First-principles data

RbTe2Se6 in R-3m, rhombohedral by DFT-r2SCAN -> volume 35.2 Å3/atom
NaCl-type silver iodide by DFT-r2SCAN (remark: without LO-TO splitting) -> highest optical phonon frequency at Γ 58 1/cm; vs measured: AgI (P63mc): highest zone-centre phonon 112 cm⁻¹ (nanostructure, Raman scattering)